DFT results

With DFT-LDA, we obtain for TeZn (#181) (ε_[0001] = +2.25%, uniaxial) a volume of 24.9 Å³/atom. In experiments on unstrained TeZn (F-43m), the volume is 28.22 Å³/atom (diffraction).
Calculations on BiBr6RbSr (#149) with HSE06 hybrid DFT yield a volume of 43.0 Å³/atom.